We ran the RPA on the volume (on PBEsol's orbitals) on NaB2CN (space group Pmmn, no. 59) and found that its volume by the RPA is 10.92 Å³ per atom. When Cs2S (space group Fm-3m, no. 225) is calculated with the RPA on the volume (on PBEsol's orbitals), the volume by the RPA is 43.94 Å³ per atom. In experiments on Cs2S (Pnma), the volume is 39.93 Å³/atom (diffraction). We ran the RPA on the volume (on PBEsol's orbitals) on Na2Zn2O3 (space group P21/c, no. 14) and found that its volume by the RPA is 12.96 Å³ per atom. Experimentally, Na2Zn2O3 (P21/c) has a volume of 12.91 Å³/atom (diffraction). We ran the RPA on the volume (on PBEsol's orbitals) on SrCaNCl (space group P21/m) and found that its volume by the RPA is 20.90 Å³ per atom.